According to LAK, NiIrGe2 (Pmc21) (1 + 1 superlattice) has a volume of 15.0 Å³ per atom.
At the HSE06 hybrid DFT level, silver indium sulfide (R3̄m) shows a volume of 20.1 Å³ per atom. As measured, it has a volume of 19.76 Å³/atom (diffraction).
At the r2SCAN meta-GGA level, Cr₂TiSe₄ (C2/m) shows a volume of 20.3 Å³ per atom.
According to PET-OMat-S (machine-learned potential), Mo2IrPt5 (Amm2) has a volume of 15.4 Å³ per atom.
According to PET-MAD-S 1.6 (machine-learned potential), Ag₄PtAu (P3̄m1) (SL with (m, n) = (2, 2)) has a volume of 17.0 Å³ per atom.
At the r2SCAN meta-GGA level, Ti₂Co₃Ir₃ (R3̄m) (SL with (m, n) = (1, 1)) (remark: doubtful: a missing or small moment may come from starting with too little spin, or none) shows a volume of 12.9 Å³ per atom.
According to DFT-LDA, Hf₂Zn (I4/mmm) has a volume of 18.1 Å³ per atom.
At the r2SCAN meta-GGA level, LaBrClI (P-1) (2 + 2 superlattice) shows a volume of 32.4 Å³ per atom.
At the r2SCAN meta-GGA level, AgPtCu₂ (P2/m) (SL with (m, n) = (1, 1)) shows a volume of 14.1 Å³ per atom.
According to r2SCAN meta-GGA, Y₂Fe₂In (Cmmm) has a volume of 20.7 Å³ per atom.
At the r2SCAN meta-GGA level, Mg₂Rh₂Ga₃ (C2/m) shows a volume of 16.6 Å³ per atom.
At the HSE06 hybrid DFT level, Ti₄GaCuZn₆ (P2/c) (SL with (m, n) = (2, 2)) shows a volume of 15.0 Å³ per atom.
At the DFT (PBEsol) level, TaTeSe₃ (Ama2) shows a volume of 23.7 Å³ per atom.
At the HSE06 hybrid DFT level, hcp indium shows a volume of 26.9 Å³ per atom. In experiments on In (I4/mmm), the volume is 26.02 Å³/atom (diffraction).
At the SevenNet-l3i5 (machine-learned potential) level, ErPS₄ (I4₁/amd) shows a volume of 24.1 Å³ per atom. In experiments on ErPS4 (I41/acd), the volume is 22.22 Å³/atom (diffraction).
At the r2SCAN meta-GGA level, Co₃Al (Fm3̄m) shows a volume of 11.3 Å³ per atom.
At the HSE06 hybrid DFT level, cesium tetrachloroaurate (C2/c) shows a volume of 34.9 Å³ per atom.
At the DFT (PBEsol) level, HfZrCSe (P6̄m2) shows a volume of 15.7 Å³ per atom.
According to DFT (PBEsol), Ti₃Sb (Cmcm) has a volume of 17.1 Å³ per atom. Experimentally, Ti3Sb (Pm-3n) has a volume of 17.76 Å³/atom (diffraction).
At the MACE-MPA-0 (machine-learned potential) level, Cr₃N (P6₃22) shows a volume of 10.1 Å³ per atom.
At the HSE06+D3 level, Mo₃WTe₄Se₄ (Pm) shows a volume of 22.5 Å³ per atom.
According to MACE-MPA-0 (machine-learned potential), In₃Ga₃As₂Sb₄ (C222) (SL with (m, n) = (1, 1)) has a volume of 24.5 Å³ per atom.
According to DFT (PBEsol), CsTlPdSe₂ (Imm2) has a volume of 29.1 Å³ per atom.
At the r2SCAN meta-GGA level, dititanium carbide (I4₁/amd) shows a volume of 13.4 Å³ per atom.
At the DFT (PBEsol) level, SnSeS (Pc) (SL with (m, n) = (2, 2)) shows a volume of 28.9 Å³ per atom.
According to EAM (force field), beta-TiCu₃ has a volume of 13.3 Å³ per atom.
At the MACE-MPA-0 (machine-learned potential) level, TiTaRuNi₃ (R3m) shows a volume of 13.4 Å³ per atom.
According to DFT (PBEsol), CsMnBr3 (P63/mmc) (remark: not the ground state) has a volume of 31.5 Å³ per atom. Experimentally, CsMnBr3 (P63/mmc) has a volume of 32.76 Å³/atom (diffraction).
According to PET-OMat-S (machine-learned potential), Ba₂SrBi₂ (P3̄m1) has a volume of 46.1 Å³ per atom.
According to DFT-LDA, silicon (P4₃2₁2) has a volume of 17.7 Å³ per atom. When Si (Fd-3m) is measured, the volume is 20.02 Å³/atom (diffraction).
At the r²SCAN-L level, CdTi₂C (R3̄m) shows a volume of 15.0 Å³ per atom.
At the DFT (PBEsol) level, CoPt₃Al₂ (Cm) shows a volume of 13.8 Å³ per atom.